Calculations on MoSeS [R3m] with r2SCAN+D4 yield an average volume per atom of 20 Å³ per atom.
With rev-vdW-DF2, we obtain for orthorhombic HCl a density of 1.61 g/cc and an E_compound − E_competing phases of -463 meV/atom. In experiments on it, the density is 1.507 g/cm³ (rhombic, 81 K).
Calculations on orthorhombic BaSbTe3 [No. 19] with derived from perturbation theory for the dielectric response (r2SCAN) yield a greatest of the three principal refractive indices of 4.68 and a mean Born effective charge Z* of antimony of 4.87 e.
Calculations on monoclinic Sc3SiSe2 [No. 15] with phonons alone in r2SCAN, at 300 K yield a r2SCAN electron mean free path at room temperature, including any spin-orbit correction of 10.6 nm and a phonon-limited electrical resistivity at room temperature (r2SCAN, including any spin-orbit correction) of 19.98 micro-ohm cm.
Calculations on orthorhombic MoO3 [No. 60] with PBEsol yield an electronic part of the relative permittivity (εel) of 6.19, a lowest zone-center optical phonon frequency of -19 1/cm and a maximum zone-center phonon frequency with LO-TO splitting of 1017 1/cm. In the lab, MoO3 (Pnma) shows an electronic permittivity of 5.31.
Calculations on rhombohedral HgMg4S5 [No. 160] with an optimally tuned hybrid (PBE-based) yield a tuned fraction of short-range exact exchange of 25.3 % and a spread of the Wannier function used for tuning of 4.43 Å².
With r2SCAN+U+rVV10, we obtain for RbMnBr3 [P63cm] an elastic shear modulus of 7 GPa and an E-modulus of 18 GPa.
With r²SCAN, we obtain for cubic CrV6Ge [No. 200] a density of 6.77 g/cc, an E_compound − E_competing phases of 19 meV/atom, a cohesive energy of 4.59 eV per atom and a density of states at the Fermi level of 0.50 per eV per atom.
Calculations on the (100) surface plane of orthorhombic K6Si10O23 [No. 38] with r²SCAN (remark: perhaps lowered by a distortion) yield a γ_surf of 0.8 J m-2.
Calculations on monoclinic Ir3ZrSi2 [No. 12] with r2SCAN+rVV10 yield an elastic shear modulus of 97 GPa and an E-modulus of 258 GPa.
Calculations on hexagonal GaNi2 [No. 194] with r²SCAN yield a formation enthalpy of -0.3 eV per atom.
With QSGW, we obtain for tetradymite-type Sb2Te2Se [R-3m] an Eg^dir (QSGW) of 0.44 eV. Experiment gives it a band gap of 0.34 eV (296 K, optical transmission).
Calculations on orthorhombic CdHg3Se4 [No. 31] with r2SCAN+rVV10 yield an average volume per atom of 29 Å³ per atom.
With Boltzmann equation in PET-OMat, on a structure that the potential relaxed and DFT didn't, with Mg's mass set to 50.9, we obtain for tetragonal Ga2MgO4 [No. 91] (temperature: 300, grain: 50, mass of: Mg, mass: 50.9) an average lattice thermal conductivity at room temperature from the Boltzmann transport equation (machine-learned potential, mass of one element changed) of 24.10 W m⁻¹ K⁻¹, a κL along the highest-κL direction with one element's mass modified (BTE, MLIP, 300 K) of 25.77 W m⁻¹ K⁻¹, a smallest principal value of the MLIP-based BTE lattice thermal conductivity tensor at room temperature with the mass of one element artificially altered of 23.27 W m⁻¹ K⁻¹, a κ_lat anisotropy (max/min) at room temperature from the phonon BTE using an ML potential, with mass substitution on one element of 1.11, an isotopically pure κ_lat at room temperature (orientational average, phonon BTE, machine-learned force field, mass substitution on one element) of 24.50 W m⁻¹ K⁻¹ and an average fractional linewidth Γ/ω at room temperature from the ML-potential phonon BTE with a fictitious mass for one atomic species of 1.25 %.
Calculations on tetragonal AgBaSeF [No. 129] with HSE06 yield a formation enthalpy of -2.2 eV per atom.
With r²SCAN, we obtain for the (100) surface of ScMn2Pd9 [P4/mmm] a γ_surf of 1.7 J m-2.
Calculations on rhombohedral AlZnAsS [No. 160] (temperature: 900, carriers: electrons, doping: 19) with r²SCAN yield an AMSET electron mobility along the second-best axis at 900 K of 60 cm² V⁻¹ s⁻¹, a polar optical phonon (POP) fraction of intrinsic electron scattering at 900 K of 97 %, a Fröhlich scattering rate for electrons in the pristine material at 900 K of 116.5 per ps, a μn from AMSET at 900 K and 10¹⁹ electrons/cm³ of 50 cm² V⁻¹ s⁻¹, an electrical conductivity σ calculated with AMSET for 10¹⁹ cm⁻³ electron doping at 900 K of 80 S/cm and an AMSET-calculated best-axis power factor (PF) at 900 K, maximized over electron concentration of 7.8 μW/(cm K²).
Calculations on zircon (ZrSiO4) with r2SCAN+rVV10 yield a maximum acousto-optical figure of merit n⁶p²/(ρv³) for longitudinal sound waves of 0.39 10⁻¹⁵ s³/kg, a Brillouin figure (n⁷p²/ρv)_max of 49.0 10⁻⁹ m² s/kg, a mean refractive index change per unit pressure of -0.61 10⁻³ per GPa and a largest stress-optical coefficient of 8.43 per TPa.
With r2SCAN, with independent particles, we obtain for cubic MnV6Si [No. 200] (gap: HSE06) an absorber thickness for OD = 3 at λ = 193 nm of 45 nm, a 193 nm refractive index (RI) of the film of 1.24 and a film k at 193 nm of 2.43.
With HSE06+D3, we obtain for cubic Al5Sc3O12 [No. 230] an average volume per atom of 10 Å³ per atom.
With HSE06, we obtain for orthorhombic Ag3PS4 [No. 31] a computed bandgap of 2.2 eV. Measurements on it find a band gap of 2.43 eV (powder, diffuse reflectance).
With r²SCAN, we obtain for monoclinic YCBr [No. 12] a reflectance difference between polarizations at 633 nm of 82 points.
Calculations on tetragonal Zn2GeSe4 [No. 121] with Boltzmann equation in r2SCAN yield a proportion of κL due to wave-like phonon tunnelling at room temperature (Boltzmann equation, r2SCAN) of 1.14 %, a ratio of largest to smallest principal lattice thermal conductivity at room temperature from the phonon Boltzmann equation at the r²SCAN level of 1.63, a lowest principal lattice thermal conductivity at room temperature from the phonon Boltzmann equation with r2SCAN force constants of 5.64 W m⁻¹ K⁻¹, a ⟨Γ/ω⟩ (phonon BTE, r2SCAN, 300 K) of 0.95 % and a Tr(κL)/3 (r2SCAN, T = 300 K) of 6.83 W m⁻¹ K⁻¹.
With the Boltzmann equation for a metal (on r2SCAN's electron-phonon coupling, with PBEsol's spin-orbit correction), we obtain for orthorhombic WVTa [No. 74] a r2SCAN electron mean free path at room temperature, including any spin-orbit correction of 12.0 nm, a phonon-limited electrical resistivity at room temperature (r2SCAN, including any spin-orbit correction) of 15.03 micro-ohm cm, a r2SCAN square-wire resistivity ρ (w = 8 nm, T = 300 K, any SOC correction included) of 30.3 micro-ohm cm, an electron transport relaxation time τtr at room temperature (Drude model, r2SCAN, incl. any SOC correction) of 18.4 fs, a resistivity anisotropy ρ_max/ρ_min (r2SCAN, with any spin-orbit correction) of 1.22 and a phonon-limited resistivity at room temperature along the most conductive direction (r2SCAN, with any spin-orbit correction) of 13.49 micro-ohm cm.
With r²SCAN, we obtain for NdFeCoSi2 [I-4m2] (remark: 4f moments left out) a total magnetic moment per atom of 0.1 Bohr magnetons per atom.
Calculations on the (02-1) surface of Sc4Hf3O12 [P-1] with r²SCAN yield a γ_surf of 1.2 J m-2.
Calculations on Na5AuAs2 [P63/mmc] with r2SCAN+rVV10 yield a density of 3.95 g/cc, an E_compound − E_competing phases of 9 meV/atom and a cohesive energy of 2.50 eV per atom.
Calculations on monoclinic Ni3Ca2O8 [No. 12] with r²SCAN yield a density of 4.44 g/cc, an E_compound − E_competing phases of -2 meV/atom and a cohesive energy of 4.84 eV per atom.
With DD-r2SCANH with spin-orbit coupling, we obtain for monoclinic ZrPbTl2Se4 [No. 15] an energy by which the lowest direct gap exceeds the band gap with the DD-r2SCANH functional of 0.72 eV.
Calculations on orthorhombic InAsSe [No. 62] with phonons at Γ and the response to a field (r2SCAN+rVV10) yield an AMSET input static dielectric constant ε0 of 12.5 and an effective energy of the polar optical phonons of 22 meV.
Calculations on monoclinic CdCu2GeSeS3 [No. 8] (temperature: 300, mass of: Ge, mass: 118.7) with Boltzmann equation in r2SCAN, with Ge's mass set to 118.7 yield an average lattice thermal conductivity at room temperature (BTE, r2SCAN) with the atomic mass of one element changed of 4.68 W m⁻¹ K⁻¹, a largest eigenvalue of κ_lat (r2SCAN, phonon BTE, T = 300 K, one element's mass altered) of 5.24 W m⁻¹ K⁻¹, a r2SCAN BTE phonon thermal conductivity κph in the direction of poorest heat conduction at room temperature, with one element assigned a different mass of 4.04 W m⁻¹ K⁻¹, a lattice thermal conductivity anisotropy κ_max/κ_min at room temperature with one element's mass changed (BTE, r2SCAN) of 1.30, a direction-averaged κL at room temperature without isotope scattering (r2SCAN phonon BTE, modified atomic mass for one element) of 4.72 W m⁻¹ K⁻¹ and a r²SCAN BTE mode-averaged phonon linewidth normalized by frequency at room temperature with mass substitution on one element of 3.01 %.
Calculations on tetragonal AlZn2AgSe4 [No. 82] with HSE06 yield a computed bandgap of 2.1 eV.